First-principles data

At the WC level, the (001) surface of MoAlB MAB phase (Cmcm) (9.3 Å film) shows a calculated bandgap of 0.0 eV. In the lab, bulk MoAlB (Cmcm) shows a band gap of 0 eV (a metal, no gap).
At the HSE03 level, MgCdAl4S8 (F-43m) shows a calculated bandgap of 3.3 eV.
At the PBE level, the ZnP₂O₆(001) surface (C2/c) (film 9.5 angstroms in thickness) shows a calculated bandgap of 2.4 eV.
At the HSE06@PBE level, perovskite MgGeO3 (Pnma) shows a calculated bandgap of 4.8 eV. As measured, MgGeO3 (Pbca) has an optical gap of 5.68 eV (polycrystal, 295 K, diffuse reflectance).
At the PBE level, the orthorhombic BaI₂(001) surface (film 21.7 angstroms in thickness) shows a calculated bandgap of 3.5 eV.
According to HSE06, In2O3 (Pbcn) has a calculated bandgap of 2.5 eV. Experimentally, In2O3 (Ia-3) has an optical gap of 3.75 eV (undoped).
At the PBE level, the SrNi₂Ge₂(100) surface (I4/mmm) (film 8.3 angstroms in thickness) shows a calculated bandgap of 0.0 eV. Measurements on bulk SrNi2Ge2 (ThCr2Si2 type, I4/mmm) find a band gap of 0 eV (a metal, no gap).
At the HSE06@PBE level, a sheet of Al2InGaTeSe3 (Cm) (4 layers) shows a calculated bandgap of 1.6 eV.
According to PBEsol+D3, Al2In4P2As3Sb (P1) has a calculated bandgap of 0.4 eV.
At the PBE+D3 level, a sheet of 2H-SnS2 (P-3m1) (4 layers) shows a calculated bandgap of 1.4 eV. In experiments on SnS2 (P-3m1), the band gap is 2.27 eV (monolayer).
According to HSE06@PBE, Ba₃SrSn₄O₈ (P1) has a calculated bandgap of 2.3 eV.
According to r²SCAN, W₂Mo (Cmmm) has a calculated bandgap of 0.0 eV.
According to HSE06, the (100) surface of LiGaO2 (Pna21) (10.8 Å film) has a calculated bandgap of 3.6 eV. Measurements on bulk LiGaO2 (orthorhombic, Pna21) find a band gap of 5.6 eV.
At the HSEsol level, the (11-20) surface of MgZn3O4 (R3m) (6.4 Å film) shows a calculated bandgap of 3.3 eV. In the lab, MgZn3O4 (alloy, P63mc) shows a band gap of 3.83 eV (film, optical absorption).
At the HSE06 level, a sheet of SnGeTe3Se shows a calculated bandgap of 0.0 eV.
At the RPBE level, a (101̄1) slab of Sb (approximately 11 Å thick) (remark: doubtful: a label or description may not fit the structure that was computed) shows a calculated bandgap of 0.0 eV.
According to PBE+D3(BJ), a two-dimensional crystal of ZnAl₂S₄ (R3m) (1 layer thick) has a calculated bandgap of 0.0 eV. When bulk ZnAl2S4 (layered hexagonal) is measured, the band gap is 4.36 eV.
At the WC level, the Al₆As₅P(101̄0) surface (P31m) (film 18.1 angstroms in thickness) shows a calculated bandgap of 1.5 eV.
At the HSE06@PBE level, the In₂AlAs₃(100) surface (I4̄m2) (film 6.4 angstroms in thickness) shows a calculated bandgap of 0.9 eV.
At the PBE0@PBE level, wurtzite GaN (P6₃mc) shows a calculated bandgap of 3.9 eV. In the lab, GaN (P63mc) shows a band gap of 3.39 eV (2H, direct).
At the PBEsol level, the RhSi(001) surface (P2₁/c) (film 7.7 angstroms in thickness) shows a calculated bandgap of 0.0 eV.
According to WC, the LiCoPO₄(100) surface (I4̄) (film 4.8 angstroms in thickness) (remark: doubtful) has a calculated bandgap of 0.4 eV. In the lab, bulk LiCoPO4 (Pnma) shows an optical gap of 4.6 eV (powder, main absorption edge in diffuse reflectance).
According to LDA, the MoAlSi(0001) surface (P3₂12) (film 4.4 angstroms in thickness) has a calculated bandgap of 0.0 eV.
At the WC level, a two-dimensional crystal of WTiTe₃Se shows a calculated bandgap of 0.0 eV.